Simulation summary

- SnSiO4 (space group Cmmm, no. 65): GW (G₀W₀@PBE) calculated VBM–CBM gap 3.8 eV
- Rb3NbSe4 (space group I-42m): revTPSS calculated VBM–CBM gap 2.2 eV
- Pb2ZrNbO6 (space group Fm-3m), +0.8% biaxial strain in the (001) plane: PBEsol calculated VBM–CBM gap 0.0 eV
- Cs2Au2Zr2PN3 (space group Fmm2, no. 42): HSE06@PBE calculated VBM–CBM gap 1.2 eV
- KInSe2 (space group I-42d): LDA calculated VBM–CBM gap 1.2 eV [observed: KInSe2 (C2/c): optical gap = 2.71 eV (at an unstated temperature, from a Tauc plot of absorption, on a film)]
- SrZrO3 (strontium zirconate) (space group Imma, no. 74): HSEsol calculated VBM–CBM gap 2.6 eV
- SnSi2O6 (space group C222, no. 21): PBE0@PBE calculated VBM–CBM gap 5.9 eV
- Ga-Ni-Cu compound GaNi2Cu (space group Fm-3m, no. 225), on the lattice of TiNi2Cu: PBEsol calculated VBM–CBM gap 0.0 eV
- hafnium tantalum carbide (HfTaC2) (space group C2/m, no. 12), P4/mmm order: RPBE calculated VBM–CBM gap 0.0 eV
- W3VS7Se (space group P3m1, no. 156), -1% biaxial strain in the (0001) plane: PBE+D3(BJ) calculated VBM–CBM gap 0.0 eV
- hafnium tin oxide (HfSnO4) (space group Cmmm, no. 65): HSE06 calculated VBM–CBM gap 3.9 eV
- C15 LuFe2 (space group Fd-3m), no spin: SCAN calculated VBM–CBM gap 0.0 eV
- GeSi2N4 (space group Pm, no. 6), +1.5% uniaxial strain along [010], other dimensions held: PBE calculated VBM–CBM gap 3.3 eV
- Mn4SeTe3 (space group P4mm), -0.5% biaxial strain in the (001) plane: LDA calculated VBM–CBM gap 0.2 eV
- Cu4SbAs (space group P4mm), +2.25% biaxial strain in the (001) plane, other dimensions held: LDA calculated VBM–CBM gap 0.0 eV
- tetragonal barium peroxide: PBE0@PBE calculated VBM–CBM gap 4.7 eV
- NaHTeO4 (space group P21/c, no. 14): PBE calculated VBM–CBM gap 2.3 eV
- orthorhombic tridymite (silica) (space group C2221, no. 20), +2.4% biaxial strain in the (001) plane, other dimensions held: HSE06@PBE calculated VBM–CBM gap 7.2 eV [observed: unstrained SiO2 (quartz, P3121): band gap = 9.0 eV (approximate)]
- Nb3V2CN4 (space group Amm2, no. 38), +4.5% biaxial strain in the (010) plane, other dimensions held: r2SCAN calculated VBM–CBM gap 0.0 eV
- MgAg2SiO4 (space group I-4, no. 82): HSE06@PBE calculated VBM–CBM gap 2.3 eV
- titanium vanadium nitride (Ti3V2N5) (space group R-3m, no. 166), +3% uniaxial strain along [0001]: r2SCAN calculated VBM–CBM gap 0.0 eV
- sodium zinc oxide (Na2Zn2O3) (space group P21/c, no. 14), -3.6% biaxial strain in the (100) plane: WC calculated VBM–CBM gap 1.2 eV
- SnMoS4 (space group P-6m2), -2% biaxial strain in the (0001) plane: LDA (remark: doubtful: the gap is so narrow that the bands may be crossed or inverted) calculated VBM–CBM gap 0.0 eV
- tantalum niobium nitride (Ta2NbN3) (space group P-62m, no. 189), +1% uniaxial strain along [0001]: PBE calculated VBM–CBM gap 0.0 eV
- SnGeO4 (space group Pmn21), +1.5% uniaxial strain along [100], other dimensions held: PBE calculated VBM–CBM gap 0.5 eV
- alpha-tungsten trioxide (space group P4/ncc, no. 130): HSE06@PBE calculated VBM–CBM gap 2.4 eV [observed: WO3 (monoclinic, P21/c): band gap = 2.8 eV]
- Ga2SeS (space group Cm, no. 8): HSE06@PBE calculated VBM–CBM gap 1.9 eV
- Cs3BrI2 (space group C2/m, no. 12), +3% biaxial strain in the (010) plane, other dimensions held: HSE06@PBE calculated VBM–CBM gap 4.7 eV
- CsSnBr2I (space group Amm2, no. 38), +2% uniaxial strain along [001]: PBE (remark: doubtful: the gap is so narrow that the bands may be crossed or inverted) calculated VBM–CBM gap 0.1 eV [observed: unstrained CsSnBr2I (alloy, Pm-3m): band gap = 1.65 eV (optical absorption onset)]
- copper tantalum sulfide (CuTaS3) (space group Pnma, no. 62), +1.2% biaxial strain in the (001) plane: PBE0 calculated VBM–CBM gap 1.9 eV [observed: CuTaS3 (Pnma): optical gap = 1.0 eV (roughly, at an unstated temperature, by diffuse reflectance, on a powder)]
- AlN (aluminum nitride) (space group F-43m, no. 216): PBE0 calculated VBM–CBM gap 5.3 eV [observed: band gap = 5.34 eV (zincblende)]
- Tl (thallium) (space group Fm-3m, no. 225): LDA calculated VBM–CBM gap 0.0 eV [observed: Tl (hexagonal): band gap = 0 eV (metallic, no gap)]